Calculated properties

## rutile tin dioxide (P4$_{2}$/mnm, #136)
DD-r2SCANH results
calculated widest band gap in the vicinity of the Fermi level: 3.860 eV
calculated energy gap between occupied and unoccupied states: 3.860 eV
experiment: band gap 3.5 eV (rutile)

## Al$_{5}$Ni$_{2}$Co$_{2}$Ir (P4mm, #99), (110) surface, film 4.1 angstroms in thickness
DFT-r2SCAN results
spin polarization near the Fermi level: 0.30 %
maximum spin magnetic moment on a single atom: 1.666 Bohr magnetons

## Mo$_{2}$MgO$_{5}$ (Cmcm, #63), $\mathrm{S_{O}}$ defect (next to 1 Mg and 3 Mo), site fraction 1/30
DFT-PBEsol results
remark: doubtful: the cells may differ in a second way, such as a distortion that only some of them made, so their differences needn't come from the stated change
ΔE$_{sub}$: 2.8 eV

## Co$_{2}$FeGe$_{2}$ (Pmma, #51), $\mathrm{Sb_{Ge}}$ defect (9-fold site), 25% Sb doping
DFT-r2SCAN results
unit cell dimension a: 5.061 Å
length of lattice vector b: 3.784 Å
unit-cell parameter c: 6.942 Å
mean dopant–neighbour distance over the 9 closest atoms: 2.613 Å
lattice volume change on a per-atom basis: 5.020 %

## Pt$_{2}$RuSc$_{3}$, film with its surfaces parallel to the (10-10) planes, ≈12-Å-thick layer, film plane {211} in the underlying cubic frame, outermost Pt exchanged for Pd
DFT-HSE06 results
calculated band gap: 0.0 eV

## RuPS (P2$_{1}$/c, #14), $\mathrm{Te_{S}}$ defect, site fraction 1/12
DFT (LDA) results
remark: doubtful: it includes the strain energy of another functional's geometry
ΔE$_{sub}$: 2.0 eV

## In$_{4}$Sr$_{2}$Ba$_{3}$ (P-3m1, #164), (10-11) surface, film 18.4 angstroms in thickness
r2SCAN+D3(BJ)-ATM results
surface energy: 0.6 J m⁻²

## Hg$_{2}$K$_{2}$AsSb (P3m1, #156), (11-20) surface, film 7.0 angstroms in thickness
DFT-r2SCAN results
calculated band gap: 0.5 eV

## Zn$_{3}$SeTe$_{2}$ (Pmm2, #25), $\mathrm{Bi_{Te}}$ defect (site 2 of 3), site fraction 1/8
DFT-r2SCAN results
remark: doubtful
total spin magnetic moment of the cell: 0.333 Bohr magnetons
maximum spin magnetic moment on a single atom: 0.078 Bohr magnetons

## SnPb$_{2}$S$_{3}$ (Pmmn, #59), (010) surface, film 18.6 angstroms in thickness
DFT (LDA) results
remark: doubtful: it includes the strain energy of another functional's geometry
surface energy: 0.4 J m⁻²

## MgBrAt (C2/m, #12)
r2SCAN+D3(BJ) results
unit cell dimension a: 14.69 Å
length of lattice vector b: 4.096 Å
unit-cell parameter c: 6.952 Å

## Sc4IrPd3 (P4/mmm), Ag substituting for Pd (14-fold site), 1 in 12
DFT-r2SCAN results
unit cell dimension a: 3.233 Å
unit-cell parameter c: 13.50 Å
mean dopant–neighbour distance over the 14 closest atoms: 3.054 Å
lattice volume change on a per-atom basis: 0.756 %

## M-yttrium niobate, $\mathrm{Ni_{Nb}}$ defect, site fraction 1/4
DFT-HSE06 results
calculated widest band gap in the vicinity of the Fermi level: 1.881 eV
calculated energy gap between occupied and unoccupied states: 0.756 eV
total spin magnetic moment of the cell: 1 Bohr magnetons
maximum spin magnetic moment on a single atom: 0.342 Bohr magnetons
experiment: undoped YNbO4 (monoclinic fergusonite, C2/c): band gap 4.56 eV (powder, 300 K, diffuse reflectance)

## zincblende magnesium selenide, $\mathrm{Ca_{Mg}}$ defect, site fraction 1/27
DFT-PBEsol results
calculated widest band gap in the vicinity of the Fermi level: 2.515 eV
calculated energy gap between occupied and unoccupied states: 2.515 eV
experiment: undoped MgSe (zinc blende, F-43m): band gap 4.05 eV (300 K)

## NiB (Cmcm), Ga substituting for Ni, 1 in 12
DFT-r2SCAN results
ΔE$_{sub}$: 2.8 eV

## CdCaPH (P6$_{3}$mc, #186), neutral $\mathrm{V_{H}}$ defect, 32-atom supercell, elemental reference states
DFT-HSE06 results
remark: doubtful: it includes the strain energy of another functional's geometry
E$_{form}$: 0.8 eV

## Pd6Al (R-3)
DFT-HSE06 results
remark: doubtful: it includes the strain energy of another functional's geometry
formation energy per atom: -0.5 eV atom⁻¹

## orthorhombic iron tetraboride, $\mathrm{Ni_{Fe}}$ defect, site fraction 1/8
DFT-HSE06 results
electronic DOS in a window of about ±0.4 eV centered on the Fermi energy: 0.143 states/eV per atom

## Sr$_{2}$As (I4/mmm, #139), (100) surface, film 4.8 angstroms in thickness
DFT-r2SCAN results
nearest-neighbor distance averaged over all atoms: 3.122 Å
slab thickness between the outermost nuclei: 4.769 Å
minimum atomic pair distance r$_{min}$: 3.068 Å

## Al3B2As5 (Imm2), (100) surface, 3.7 Å film
DFT-HSE06 results
calculated minimum direct band gap: 2.158 eV

## discandium carbide (P-3m1, #164), (10-10) surface, film 8.5 angstroms in thickness
DFT-HSE06 results
remark: doubtful: it includes the strain energy of another functional's geometry
surface energy: 1.6 J m⁻²

## Ca$_{4}$SrS$_{5}$ (C2/m, #12)
BEEF-vdW results
remark: doubtful: it includes the strain energy of another functional's geometry
formation energy per atom: -2.3 eV atom⁻¹

## ZrHfSiGeO$_{8}$ (I-4m2, #119)
DD-r2SCANH results
calculated band gap: 7.8 eV

## molybdenum ditelluride (P-6m2, #187), 2D sheet, 1L
EV93 results
electron affinity (EA): 3.4 eV
experiment: MoTe2 (P63/mmc): electron affinity 4.14 eV (film, 5.6 nm, UPS valence edge combined with the Tauc gap)